Simulation summary

r²SCAN+rVV10 gives HoCo2Si2 in I4/mmm, no. 139 a shear modulus μ of 113 GPa and an E of 276 GPa.
Meep, on r²SCAN+rVV10 with the gap of HSE06 gives PbHoCuSe3 in Pnma, no. 62 a wire grid polarizer contrast ratio at 248 nm of 38.9 dB and a pass-axis transmittance of the wire grid at 248 nm of 42 %.
Meep, on r²SCAN predicts that Ti3WN4 in Pm-3m, no. 221 has a wire grid polarizer contrast ratio at 193 nm of 31.2 dB and a pass-axis transmittance of the wire grid at 193 nm of 26 %.
DFT-r2SCAN predicts that Sc3PS2 in Immm, no. 71 has a theoretical density of 3.52 g/cm^3, an energy above the convex hull of competing phases of -5 meV atom⁻¹, an E_coh of 5.58 eV atom⁻¹ and a density of states at the Fermi energy of 0.42 per eV per atom.
DFT-HSE06 predicts that wurtzite-derived Mg2SbN3 in Cmc21 has a lattice contribution to the thermal conductivity at 300 K, maximum over all directions (Boltzmann transport, HSE06) of 48.16 W m-1 K-1.
r²SCAN+rVV10 predicts that ordered BeTe0.5Se0.5 in I-42d, no. 122 has a ΔHf of -0.68 eV atom⁻¹.
When Hf3Ni3Sb4 (I-43d) is measured, the thermal conductivity is 2.7 W/(m K) (polycrystal, 295 K, measured total thermal conductivity). DFT-HSE06 gives Hf3Ni3Sb4 in I-43d, no. 220 a κL along a at 300 K (HSE06, BTE) of 3.30 W m-1 K-1, a lattice contribution to the thermal conductivity along b at 300 K (Boltzmann transport, HSE06 hybrid functional) of 3.30 W m-1 K-1, a HSE06 lattice thermal conductivity κ_lat in the c direction at 300 K from the phonon Boltzmann equation of 3.30 W m-1 K-1, a mean free path above which phonons carry half of the heat at 300 K (Boltzmann transport, HSE06) of 50.9 nm, a direction-averaged LTC in the isotopically pure limit at 300 K (phonon BTE at the HSE06 level) of 3.33 W m-1 K-1 and a four-phonon scattering fraction for heat-carrying phonons at 300 K (BTE, HSE06) of 3.5 %.
DFT-r2SCAN gives Ti5O2(112) surface in C2/c, no. 15 a workfunction of 3.87 eV.
strained cells' levels (r²SCAN, without spin-orbit coupling) predicts that Ga2GeTe in I-42d, no. 122 has a deformation potential E_def of the valence band of 1.8 eV.
DFT-r2SCAN gives ordered Zr0.75Ti0.25N in Pm-3m, no. 221 a net transport spin polarization along the majority-spin direction of 0.00 %, a lowest intraband plasma frequency over all polarization directions of 5.95 eV, a largest plasma energy ħω_p along any direction of 5.95 eV, a resistivity–mean free path product of 9.1 10⁻¹⁶ Ω m², a minimum ρλ over the transport axes of 9.1 10⁻¹⁶ Ω m² and a resistivity times electron mean free path along the axis where the product is largest of 9.1 10⁻¹⁶ Ω m².
DD-r²SCANH with spin-orbit coupling gives ordered PbZr0.5Ti0.5O3 in R3, no. 146 a DD-r²SCANH direct–fundamental gap difference Eg,dir − Eg of 0.00 eV.
In the lab, GeS2 (amorphous) shows a bulk modulus of 13.5 GPa. DFT-r2SCAN gives GeS2 in I-42d, no. 122 an incompressibility of 24 GPa.
strained cells' stresses (r²SCAN+rVV10) predicts that MoTeSe in P-3m1, no. 164 has a longitudinal modulus used as AMSET input of 71 GPa.
r²SCAN+U predicts that Cr2SiO4 in Fddd, no. 70 (remark: without scattering by spins) has a r2SCAN+U phonon thermal conductivity in the a direction at 300 K from Boltzmann transport theory of 14.47 W m-1 K-1, a lattice thermal conductivity along the b axis at 300 K (BTE, r2SCAN+U) of 6.75 W m-1 K-1, a κph ∥ c (300 K, BTE, r2SCAN with Hubbard U) of 20.98 W m-1 K-1, a largest eigenvalue of κ_lat (r2SCAN+U, phonon BTE, T = 300 K) of 20.98 W m-1 K-1 and a directionally averaged isotopically pure lattice thermal conductivity κ_lat at 300 K from the Boltzmann transport equation with r²SCAN+U of 14.15 W m-1 K-1.
isotropic Eliashberg theory in r²SCAN gives BaNb5O8 in P4/m an isotropic Eliashberg Tc (r2SCAN, SOC-corrected where applicable) of 0.3 K.
r²SCANh gives RbNb3O6(TeO3)2 in Pbcm, no. 57 a theoretical minimum vertical gap between the valence and conduction bands of 3.83 eV, a theoretical fundamental gap including spin–orbit effects of 3.74 eV, a theoretical density of 5.12 g/cm^3 and an energy above the convex hull of competing phases of -31 meV atom⁻¹.
DFT-r2SCAN gives Ti4Al3 in P6/mmm, no. 191 a ΔHf of -0.40 eV atom⁻¹.
Ziman's formula (on r²SCAN's electron-phonon coupling, with PBEsol's spin-orbit correction) gives Th2C in R-3m, no. 166 a (1/ρ)(dρ/dT) of the phonon-limited resistivity at 300 K in r2SCAN with any SOC correction of 0.366 % per K.
DFT-r2SCAN gives NdPt3B in P4mm, no. 99 a ΔHf of -0.97 eV atom⁻¹.
Eliashberg theory (on r²SCAN's linear response, with PBEsol's spin-orbit correction) predicts that BaAuGa in P213, no. 198 has a r2SCAN electronic specific heat coefficient γ, including any spin-orbit correction of 1.93 mJ/(mol K²), an anisotropic Eliashberg Tc (r2SCAN, with any spin-orbit correction) of 0.0 K, an EPC constant λ (r2SCAN, SOC-corrected where applicable) of 0.19, an isotropic Eliashberg Tc (r2SCAN, SOC-corrected where applicable) of 0.0 K, a λ⟨ω²⟩ of 25.8 meV² and a logarithmic average phonon frequency ω_log in r2SCAN, including any spin-orbit correction of 8.7 meV.
DFT-r2SCAN gives La2Cu2Al in Immm, no. 71 a net magnetic moment μ of 0.00 Bohr magnetons per atom.
DFT-r2SCAN gives the (113) surface of Fe3Pd8 in C2/m a workfunction of 4.82 eV.
r²SCAN+U predicts that Ca2MnSbO6 in C2/m has a net magnetic moment μ of 0.00 Bohr magnetons per atom.
Boltzmann equation in r²SCAN+rVV10 gives wurtzite-stannite Cu2MgSiSe4 a ratio of coherence conductivity κc to total lattice thermal conductivity κL at 300 K (BTE with the r2SCAN functional) of 3.68 %, a ratio of κL in the most conductive direction to that in the least conductive at 300 K (Boltzmann transport, r²SCAN) of 1.25, a lowest principal lattice thermal conductivity at 300 K from the phonon Boltzmann equation with r2SCAN force constants of 2.98 W m-1 K-1, a mean relative spectral width of the phonon modes at 300 K from Boltzmann transport theory at the r²SCAN level of 2.13 % and a directionally averaged lattice thermal conductivity κL at 300 K from the r2SCAN phonon BTE of 3.46 W m-1 K-1.
DFT-r2SCAN predicts that Ag4GeTe4 in Cmcm, no. 63 (remark: without spin-orbit coupling) has a theoretical band gap of 0.00 eV.
r²SCAN+rVV10 predicts that Pb7SnTe8 in Fm-3m has a theoretical density of 7.93 g/cm^3, an energy above the convex hull of competing phases of 2 meV atom⁻¹ and an E_coh of 3.29 eV atom⁻¹.
r²SCAN+U+rVV10, with HSE06's ε∞ gives Fe7Ti5O18 in P1, no. 1 a maximum longitudinal piezoelectric voltage coefficient of 25.4 mV m/N, a maximum thickness-mode coupling k_t² for longitudinal bulk acoustic waves of 1.0 %, a k²_max (thickness-shear mode) of 1.1 % and a highest thin-film figure of merit for energy harvesting (e31,f²/ε) of 1.1 GPa.
DFT-r2SCAN gives Fe4Zn(11-23) surface in R-3m, no. 166 a workfunction of 4.07 eV.
DFT-r2SCAN gives Ta3GaC in Pm-3m, no. 221 a theoretical density of 13.40 g/cm^3, an energy above the convex hull of competing phases of 485 meV atom⁻¹, an E_coh of 6.94 eV atom⁻¹ and a density of states at the Fermi energy of 0.97 per eV per atom.
DFT-HSE06 gives Sr6MgZr(BO3)6 in R-3, no. 148 a theoretical band gap of 6.17 eV.
DFT-HSE06 predicts that Ca5Al2As6 in Pbam, no. 55 has a theoretical minimum vertical gap between the valence and conduction bands of 0.95 eV.
DFT-r2SCAN predicts that Ba3Cu4As4 in Immm, no. 71 has a theoretical band gap of 0.00 eV.